Calculated properties

Calculations on the V_Sb⁰ defect in a sheet of Sb2Se2Te (35 atoms per supercell) with LDA yield a theoretical widest gap near the Fermi level of 0.892 eV and a theoretical gap between filled and empty levels of 0.000 eV.
Calculations on the bcc Mo (001) surface (slab thickness = 11.1 Å) with r²SCAN yield a density of states within about 0.2 eV of the Fermi level of 0.945 states/eV per atom.
With PBE, we obtain for the rhombohedral PbMgSSe (11-20) surface (R3m) (slab thickness = 4.0 Å) a mean distance to the nearest neighbour of 2.543 Å, a distance between the film's outermost nuclei of 2.148 Å and a shortest distance between two atoms of 2.443 Å.
With Stillinger-Weber (force field), we obtain for cubic CdTe (F-43m) a shear modulus (Hill average) of 19.92 GPa, a Young's modulus (Hill average) of 51.71 GPa, an elastic constant C11 of 63.38 GPa, an elastic constant C12 of 32.25 GPa, an elastic constant C44 of 23.50 GPa and a Poisson's ratio (Hill average) of 0.298. As measured, it has a shear modulus of 14 GPa (polycrystal, 298 K), a Young's modulus of 36.5 GPa, a C11 of 56.2 GPa (zinc blende, 77 K), a C12 of 36.1 GPa, a C44 of 20.2 GPa (at room temperature, on a single crystal) and a Poisson's ratio of 0.41 (zincblende).
Calculations on a (10-10) film of NaHg2 (about 14 Å thick, with In for the outermost Hg) with r²SCAN yield a work function of 4.00 eV.
Calculations on alpha-Bi2Mg3 with PBEsol yield a theoretical band gap of 0.00 eV. In experiments on Bi2Mg3 (amorphous), the optical gap is 0.42 eV (film, annealed at 200 K, 40.4 at.% Bi, optical absorption).
With PBE, we obtain for the α-Bi (10-11) surface (slab thickness = 14.8 Å) a work function of 4.23 eV. Measurements on Bi (R-3m) find a work function of 4.4 eV (average over several experimental determinations).
With optB88-vdW, we obtain for the Pb_i⁰ defect in trigonal PbBr2 (P3m1) (Br-rich environment, 36 atoms per supercell) (remark: doubtful: it includes the strain energy of another functional's geometry) a formation energy of 5.21 eV.